Calculated properties

Crystal, Space group, Case, Theory, Remark, Atomic volume [Å3/atom], lab value
Al3P2As, "Imm2, orthorhombic", -, PET-OMat-S (machine-learned potential), -, 21.7, -
Te4Se5, "P1, triclinic", "89% unlike-species pairs, P1 ordering", PET-OMAD-S (machine-learned potential), -, 27.5, -
WMoO4, "P-421m, tetragonal", -, PBEsol, -, 11.0, -
Ni3In2Bi2, "C2/m, monoclinic", -, PBEsol, -, 19.0, -
MnGeO3 ilmenite, -, -, MACE-MPA-0 (machine-learned potential), -, 11.1, MnGeO3 (Pbca): volume = 12.07 Å³/atom (diffraction)
4H-SiC, P63mc, started as P63mc (form 1), PBEsol, -, 10.4, SiC (R3m): volume = 10.33 Å³/atom (diffraction)
Ni, -, -, PBE, -, 10.9, volume = 10.94 Å³/atom (diffraction)
CuSiSb2, "P4/mmm, tetragonal", under 6 GPa, rSCAN, -, 18.8, -
HfTeF2, P4/mmm, +2% biaxial strain in the (001) plane, PET-MAD-S 1.6 (machine-learned potential), -, 24.9, -
Sn3GeO8, "Immm, orthorhombic", -, rigid-ion Morse (force field), -, 11.3, -
α-CdSO4, -, -4.5% [001] uniaxial strain, MACE-MPA-0 (machine-learned potential), -, 12.5, unstrained CdSO4 (Pmn21): volume = 12.12 Å³/atom (diffraction)
CoNiCu, "P3m1, trigonal", -, PET-OMat-S (machine-learned potential), -, 11.1, -
Ba3ZrTi2O9, "Amm2, orthorhombic", -1% biaxial strain parallel to (001), rigid-ion Morse (force field), doubtful, 13.3, -
α-Bi2O3, P21/c, -, PBEsol, -, 16.2, volume = 16.51 Å³/atom (diffraction)
Zr3V2N5, "Immm, orthorhombic", -, r2SCAN, -, 11.2, -
YAg, "Pm-3m, cubic", -, SCAN, -, 23.5, volume = 23.70 Å³/atom (diffraction)
Li2PdO2, "Immm, orthorhombic", -0.75% [010] uniaxial strain, PBEsol, -, 10.2, unstrained Li2PdO2 (Immm): volume = 10.41 Å³/atom (diffraction)
AsB3O6, "C2, monoclinic", -, LDA, -, 10.4, -
AgIr3Ni2, "P3m1, trigonal", -, PBEsol, -, 13.5, -
FeMn, Pm-3m, -, MEAM (force field), -, 12.0, -
tetragonal ZrO2, -, -4.5% biaxial strain parallel to (100), rigid-ion Morse (force field), doubtful, 10.4, unstrained ZrO2 (P42/nmc): volume = 11.13 Å³/atom (diffraction)
AgMgHBr2, "P2/m, monoclinic", -, PBEsol, -, 20.4, -
Ag2CuPb, "Pmn21, orthorhombic", -, PBEsol, -, 18.0, -
β-Si3N4, "P63/m, hexagonal", P63/m before relaxation, SevenNet-l3i5 (machine-learned potential), -, 10.6, volume = 10.42 Å³/atom (diffraction)
Ba3Ca, P63/mmc, -, r2SCAN, -, 59.8, -
MoCoGe, P-62m, -, PET-OMat-S (machine-learned potential), -, 13.5, -
SmCuSn, "P63mc, hexagonal", -, PBEsol, -, 22.4, -
Fe5Co3, "Cmmm, orthorhombic", +0.75% biaxial strain parallel to (001), PBE, -, 11.6, -
alpha-Li2O, -, -, PBEsol, -, 8.0, volume = 8.23 Å³/atom (diffraction)
BaMg2Bi2, "P-3m1, trigonal", -, TPSS, -, 34.4, volume = 33.63 Å³/atom (diffraction)
IrP2, "P21/c, monoclinic", -, PBEsol, -, 15.1, -
Ga2NP, "P3m1, trigonal", -, PBEsol, -, 15.5, -